[DFT (PBE)] Ba6SiGeO10 (space group I-42m): electron effective mass m* = 0.54 m0
[DFT (PBE)] BaSrSnTiO6 (space group F-43m): electron effective mass m* = 0.47 m0
[PW91] Ru2Al3 (space group I4/mmm), Ga-on-Al substitution (next to 9 Al and 5 Ru), dopant: Ga, 16.7%: average DOS within approximately ±0.4 eV of the Fermi level = 0.355 states/eV per atom
[r2SCAN meta-GGA] anti-CdCl2-type Y2C(11-20) surface, t_film = 3.6 Å: electron work function = 2.6 eV [measured: Y2C (R-3m): work function 2.9 eV (polycrystal, photoelectron spectroscopy)]